First-principles data

[PET-OMAD-S (machine-learned potential)] niobium gallium carbide in R-3m: E_f = -0.56 eV per atom
[LDA] Y6AlGaN2 in Fm-3m: E_f = -1.16 eV per atom
[PBEsol] Ag2InGaTe4 in I-42m: GH = 15.38 GPa, Hill-averaged Young's modulus = 41.58 GPa, elastic stiffness coefficient c11 = 59.06 GPa, elastic stiffness coefficient c12 = 40.27 GPa, elastic stiffness coefficient c13 = 40.65 GPa, elastic stiffness coefficient c33 = 60.41 GPa
[r²SCAN] HgZn2S2Te in Imm2: theoretical lowest direct band-gap energy E_dir = 0.502 eV
[HISS] YNiIn2 in Cmcm: theoretical band gap = 0.00 eV
[PET-MAD-S 1.6 (machine-learned potential)] MgHg2Te3 in I-4m2: E_f = -0.50 eV per atom
[r²SCAN] CsLi2Sb in R-3m: E_f = -0.71 eV per atom
[r²SCAN] ScAlN2 in P4/nmm, at 3 GPa: volume per atom = 9.9 Å^3/atom
[HSE06] epsilon-Ag3Sn in Pmmn, +1% biaxial strain in the (001) plane: volume per atom = 19.2 Å^3/atom [lab value: unstrained Ag3Sn (Pmmn): volume = 18.49 Å³/atom (diffraction)]
[HSE06] LiC2N2Br in C2/m: E_f = 0.16 eV per atom
[PBEsol] CaSr3S4 in P4/mmm: elastic stiffness coefficient c13 = 19.28 GPa, elastic stiffness coefficient c33 = 126.5 GPa, elastic stiffness coefficient c44 = 27.37 GPa, Poisson's ratio (Hill) = 0.232, longitudinal wave speed cL in a polycrystal = 5.427 km s⁻¹, transverse wave speed cT in a polycrystalline solid = 3.207 km s⁻¹
[PBEsol] Mo4VRu in P4/mmm: volume per atom = 14.7 Å^3/atom